Compound; Symmetry; Case; Theory; Calculated direct gap E_g,dir [eV]; expt.
InAlO3; R3c; -; LAK; 3.154; -
monoclinic SnZrS4; P2/m, monoclinic; at p = 2 GPa; hybrid DFT (HSE06); 1.141; -
orthorhombic Ca3AsSb; Pmm2, orthorhombic; -1% (001) biaxial strain; LAK; 1.248; -
ordered TlCl0.5I0.5; -; nanosheet, +1.5% in-plane biaxial strain; rSCAN; 2.631; -
orthorhombic InAgClBr; Amm2, orthorhombic; under uniaxial strain of -1% in the [100] direction; LDA (VWN); 1.653; -
orthorhombic NbScSr2O6; Pmm2, orthorhombic; -; hybrid DFT (HSE06); 2.812; -
orthorhombic Zn3STe2; C222, orthorhombic; -; HSE06@PBE; 2.000; -
rhombohedral ordered PbS0.5Se0.5; R-3m, rhombohedral; under uniaxial strain of -1% in the [1-100] direction; revPBE; 0.511; unstrained PbS0.5Se0.5 (alloy, Fm-3m): band gap = 0.33 eV (300 K)